orthorhombic bismuth oxide iodate (space group Pca21, #29), geometry optimized at the r²SCAN+rVV10 level by HSE06 => calculated VBM–CBM gap 3.53 eV [measured: optical gap = 3.17 eV (powder, indirect, hydrothermal 72 h, 52 nm crystallites, diffuse reflectance Tauc plot)]
demicheleite-(Br) (bismuth sulfide bromide) by PBEsol => E_form -0.56 eV/atom [measured: formation enthalpy = -168 kJ/mol (give or take 0.02, at 298 K, from decomposition pressures)]
gallium(III) nitride by PET-MAD (a learned potential that was trained on r2SCAN), at its own relaxed structure and not DFT's => E_form -0.65 eV/atom [measured: formation enthalpy = -37.7 kcal/mol (N2 equilibrium pressure)]
inverse Heusler GaCoFe2 by r2SCAN0 => volume per atom 13.0 Å3/atom [measured: GaCoFe2 (Fm-3m): volume = 11.99 Å³/atom (diffraction)]
α-tungsten hexachloride by r2SCAN => lattice parameter a 6.250 Å, unit-cell parameter c 17.104 Å [measured: a = 6.088, c = 16.68 Å (α)]
tetragonal cadmium silicon phosphide (space group I-42d, #122) by revPBE => C33 95.4 GPa, C44 51.9 GPa, C66 48.1 GPa
cubic STO (space group Pm-3m, #221) by HSE06+D3 => calculated VBM–CBM gap 3.42 eV [measured: band gap = 3.2 eV (powder, photoelectrochemical photocurrent spectrum)]
nichromite (nickel chromite) by optB88-vdW => E_form -1.84 eV/atom [measured: formation enthalpy = -1375.7 kJ/mol (cubic, 298 K)]
β-K2SO4-type barium orthosilicate by HSE06 => E_form -3.09 eV/atom [measured: formation enthalpy = -549.03 kcal/mol (298 K)]
CdI2-type TiCl2 (space group P-3m1) by LAK (remark: it relaxed far from the starting structure) => lattice parameter a 3.726 Å, unit-cell parameter c 5.808 Å [measured: a = 3.561, c = 5.875 Å]
brucite (magnesium dihydroxide) by PET-MAD, harmonic, on a structure that the potential relaxed and DFT didn't (remark: without LO-TO splitting) => top zone-centre optical mode 3851 1/cm [measured: highest zone-centre phonon = 3650 cm⁻¹ (layered 1T brucite type, Raman spectroscopy)]
bixbyite gadolinia by BLYP => E_form -3.63 eV/atom [measured: formation enthalpy = -1826.9 kJ/mol (298.15 K)]
carlinite (thallous sulfide), geometry optimized at the r²SCAN+rVV10 level by G₀W₀@PBE => calculated min. direct gap 1.54 eV [measured: band gap = 1.12 eV (anti-CdI2-type superstructure, optical absorption)]
rock salt barium telluride (space group Fm-3m, #225), geometry optimized at the r²SCAN+rVV10 level by mTASK => calculated min. direct gap 3.76 eV
skutterudite rhodium triarsenide by r2SCAN => modulus of elasticity in shear (isotropic) 84.0 GPa, orientation-averaged Young's modulus 207 GPa, aggregate Poisson's ratio 0.231, C11 249 GPa, C12 67.9 GPa, C13 67.9 GPa
C15 Co2Nb (space group Fd-3m, #227) by r2SCANh => E_form -0.01 eV/atom [measured: formation enthalpy = -13.7 kcal/mol (298 K)]
tetragonal Rh-Sn compound RhSn2 (space group I4/mcm, #140) by PET-MAD (a learned potential that was trained on r2SCAN), at its own relaxed structure and not DFT's => volume per atom 19.7 Å3/atom [measured: volume = 19.37 Å³/atom (diffraction)]
tetragonal Co-Ga compound CoGa3 (space group P42/mnm, #136) by r2SCAN+rVV10 => E_form -0.20 eV/atom [measured: formation enthalpy = -118 kJ/mol (give or take 0.023, by high-temperature direct synthesis calorimetry)]
monoclinic sodium hexatitanate (space group C2/m, #12) by BEEF-vdW => calculated VBM–CBM gap 2.95 eV [measured: band gap = 3.5 eV (powder)]
La2MgTiO6 (space group P21/c) by HSE06+D3 => calculated min. direct gap 5.05 eV
tetragonal Cs5P5Se12 (space group P-4, #81) by r2SCAN => E_form -0.74 eV/atom
MgCu2-type Al2Lu by r2SCAN+D4 => E_form -0.54 eV/atom
orthorhombic chromium(II) orthosilicate (space group Fddd, #70) by PBE => E_form -1.94 eV/atom
tetragonal Re-Al compound Re2Al (space group I4/mmm, #139) by r2SCAN => unit-cell parameter c 9.553 Å [measured: a = 2.98, c = 9.58 Å (powder)]